DFT results

According to DFT-PBEsol, CMgTi3 (space group Pm-3m) (in the unit cell of Ti3AlC) (remark: without LO-TO splitting) has a maximum zone-center phonon frequency (no LO-TO splitting) of 713 1/cm. According to AM05, Sn3Si11 (space group R3m) (on the lattice of Ge3Si11) has a DOS within ~0.4 eV of E_F of 0.110 states/eV per atom. According to DFT (r2SCAN), RhV8 (space group I4/mmm) (+2.4% [001] uniaxial strain, lateral dimensions fixed) has a lowest optical phonon frequency at Γ (imaginary shown as negative) of 138.9 1/cm. According to PET-MAD-S 1.6 (machine-learned potential), P3PdZr2 (space group P-4m2) has a c44 of 7.87 GPa, a VRH Poisson's ratio of 0.388, a longitudinal wave velocity of the polycrystalline aggregate of 5.231 km s⁻¹, a S-wave velocity of the polycrystalline material of 2.242 km s⁻¹ and a θ_D from the mean sound velocity of 290.7 K. At the PET-OMat-S (machine-learned potential) level, PtS (space group P42/mmc) (-1% uniaxial strain along [100]) shows an atomic volume of 18.9 Å³/atom. When unstrained PtS (P42/mmc) is measured, the volume is 18.36 Å³/atom (diffraction). At the DFT-PBEsol level, CdMgSe3Zn (space group Imm2) (remark: doubtful) shows a static ε_r of 9.5. At the DFT (LDA) level, PtS3TeW (space group P3m1) (remark: doubtful: it includes the strain energy of another functional's geometry) shows an enthalpy of formation of -0.39 eV atom⁻¹. According to SCAN, GeMgP2 (space group I-42d) has a computed minimum vertical band gap of 1.718 eV. Measurements on GeMgP2 (sphalerite, F-43m) find a band gap of 2.0 eV. At the DFT (r2SCAN) level, As4Fe3IrRb2 (space group C222) (remark: doubtful) shows a magnetic moment per atom of 0.29 Bohr magnetons per atom. At the DFT (r2SCAN) level, Al2GaP2Sb (space group I-4m2) (external pressure of 3 GPa) (remark: without LO-TO splitting) shows a maximum zone-center phonon frequency (no LO-TO splitting) of 438 1/cm. At the WC level, Er2SbSe (space group R-3m) shows a magnetic moment per atom of 1.24 Bohr magnetons per atom. At the PET-MAD-S 1.6 (machine-learned potential) level, Ag4GaInZn2 (space group Cmmm) (uniaxial [001] strain of +1.5%) (remark: without LO-TO splitting) shows a maximum zone-center phonon frequency (no LO-TO splitting) of 168 1/cm. According to r²SCAN+D3(BJ), SSe7Sn3Ti (space group P3m1) has a lowest optical phonon frequency at Γ (imaginary shown as negative) of 16.07 1/cm. At the hybrid DFT (HSE06) level, AgPd3Ti2 (space group P4mm) shows a DOS within ~0.2 eV of E_F of 0.309 states/eV per atom. At the hybrid DFT (HSE06) level, Ir3Rh3V2 (space group P-6m2) shows a DOS within ~0.2 eV of E_F of 0.370 states/eV per atom. At the PBEsol+D3 level, Zn2SeCl2 (space group P-3m1) (remark: without LO-TO splitting) shows a maximum zone-center phonon frequency (no LO-TO splitting) of 268 1/cm. At the HISS+SOC level, BPt2 (space group P63/mmc) ((0001) biaxial strain, ε_∥ = +2.25%, ε_⊥ = 0) shows a DOS within ~0.2 eV of E_F of 0.457 states/eV per atom, a strain energy per atom of 19.07 meV atom⁻¹ and a mean in-plane stress (negative in compression) of 10.26 GPa. At the DFT-PBEsol level, TiCuGe (space group P-62m) (on the lattice of TiPdGe) (remark: doubtful) shows a phonon contribution to the basal-plane electrical resistivity at 300 K of 223.4 μΩ·cm, a phonon-limited resistivity along the c axis at 300 K of 83.58 μΩ·cm, an electron-phonon coupling strength λ of 0.524 and an average distance an electron travels between collisions at 300 K of 1.730 nm. According to DFT (r2SCAN), K2Pt3Se4 (space group Fmmm) has an atomic volume of 26.4 Å³/atom. At the DFT-PBEsol level, GaInN4Sc2 (space group Amm2) (uniaxial [100] strain of -2.4%) shows an atomic volume of 13.6 Å³/atom. At the DFT-PBEsol level, AlAs4Ga2In (space group Pmm2) (biaxially strained by +1.6% in the (100) plane) shows a computed band gap E_g of 0.18 eV. According to BEEF-vdW, PRb3Se4 (space group I-43m) has a lowest optical phonon frequency at Γ (imaginary shown as negative) of 36.78 1/cm. According to PET-OMat-S (machine-learned potential), TaOsFeZn (space group Imm2) has an ω_max(Γ) of the simulation cell of 225.7 1/cm. At the DFT-PBEsol level, Ag3Au2CdPd6 (space group I4mm) shows an atomic volume of 15.7 Å³/atom. At the DFT (r2SCAN) level, Sr2MgMoO6 (space group Fm-3m) shows an ε_∞ (isotropic average) of 4.422, a n_∞ (orientational average) of 2.103 and a Δn (n_e − n_o) of 0.000. At the DFT-PBEsol level, LuMoO4Cl (space group P-1) shows a lowest optical phonon frequency at Γ (imaginary shown as negative) of 60.07 1/cm. According to PBEsol+DMFT, Fe5W3 (space group R32) has a computed band gap E_g of 0.00 eV. At the MS2 level, Se4Sn3Sr (space group Cmmm) (remark: doubtful: it includes the strain energy of another functional's geometry) shows an enthalpy of formation of -0.82 eV atom⁻¹. At the PET-OMat-S+D3(BJ) (machine-learned potential) level, As4Br4S3Se (space group Cm) shows an atomic volume of 25.4 Å³/atom. According to DFT (r2SCAN), AgCuZn2 (space group Pmm2) has a DOS within ~0.2 eV of E_F of 0.246 states/eV per atom, an average v_F of 12.37 10⁵ m/s, a directionally averaged bare plasma frequency of 9.157 eV and an orientationally averaged ρλ figure of merit of 8.030 10⁻¹⁶ Ω m². At the hybrid DFT (HSE06) level, InSn (space group P4/mmm) (uniaxial [100] strain of +1%) shows a computed band gap E_g of 0.00 eV. When unstrained InSn (phase not stated) is measured, the band gap is 0 eV (a metal, no gap). At the hybrid DFT (HSE06) level, Mg6Hf2ZrIn3 (space group C2/m) shows an enthalpy of formation of -0.17 eV atom⁻¹.